{"formula": "PbCdS₂", "sg": "P-4m2, No. 115", "xc": "PBEsol", "min. optical phonon freq. at Γ (imag. as negative) [cm-1]": 35.51}
{"formula": "α-MgH₂", "sg": "P4₂/mnm, No. 136", "xc": "PET-OMAD-S (machine-learned potential)", "remark": "without LO-TO splitting", "highest phonon wavenumber at q = 0 (without LO–TO splitting) [cm-1]": 1493}
{"formula": "AlSc₂N₃", "sg": "I4/mmm, No. 139", "xc": "PBE0", "theoretical direct band gap [eV]": 2.170}
{"formula": "L12 Al₃Sc", "xc": "PET-OMat-S (machine-learned potential)", "modulus of rigidity (Hill average) [GPa]": 60.44, "E_VRH [GPa]": 146.0, "elastic constant C11 [GPa]": 167.6, "elastic constant C12 [GPa]": 41.36, "elastic constant C44 [GPa]": 58.72, "νH": 0.208, "measured": "shear modulus 68 GPa, Young's modulus 164.2 GPa (polycrystal, ultrasonic pulse echo), Poisson's ratio 0.201"}
{"formula": "rock-salt NbC", "sg": "Fm-3m, No. 225", "xc": "AM05", "volume [Å^3/atom]": 10.9, "measured": "volume 11.16 Å³/atom (diffraction)"}
{"formula": "IrCu", "sg": "P4/mmm", "case": "on the lattice of NiCu", "xc": "r²SCAN", "electronic density of states near the Fermi level (within about 0.2 eV) [states/eV per atom]": 1.077, "average Fermi velocity [10⁵ m/s]": 4.600}
{"formula": "BN", "sg": "P63/mmc", "xc": "LDA", "volume [Å^3/atom]": 5.3, "measured": "BN (F-43m): volume 5.91 Å³/atom (diffraction)"}
{"formula": "ordered RuGe₀.₅Si₀.₅", "sg": "P4/mmm, No. 123", "xc": "r²SCAN", "elastic constant C44 [GPa]": 70.87, "directionally averaged bare plasma frequency [eV]": 5.882, "intraband plasma energy for polarisation parallel to the basal plane [eV]": 6.182, "intraband plasma energy for polarisation parallel to the c axis [eV]": 5.231, "mean ρ0 × λ over crystal directions [10⁻¹⁶ Ω m²]": 16.01, "resistivity–mean free path product in the basal plane [10⁻¹⁶ Ω m²]": 14.71}
{"formula": "SnNiTi", "sg": "F-43m, No. 216", "case": "using the HfNiSn cell parameters", "xc": "PBE", "theoretical bandgap energy [eV]": 0.44}
{"formula": "NaCl-type LiI", "xc": "PBEsol", "remark": "without LO-TO splitting", "highest phonon wavenumber at q = 0 (without LO–TO splitting) [cm-1]": 159, "measured": "LiI (Fm-3m): highest zone-centre phonon 144 cm⁻¹ (film, far-infrared transmission)"}
{"formula": "C", "sg": "Fd-3m, No. 227", "case": "uniaxial [001] strain of +0.8%", "xc": "PBE+D2", "hole conductivity effective mass (directional harmonic mean) [m_e]": 0.344, "strain energy [meV per atom]": 1.157, "σ (uniaxial, tension positive) [GPa]": 8.319, "measured": "unstrained C (diamond, Fd-3m): hole mass 0.75 m_e (298 K)"}
{"formula": "AlNb₂C MAX phase", "case": "under 2 GPa", "xc": "PBEsol", "intrinsic resistivity at 300 K [μΩ·cm]": 15.5, "measured": "AlNb2C (P63/mmc) at ambient pressure: resistivity 29.4 μΩ cm (ceramic)"}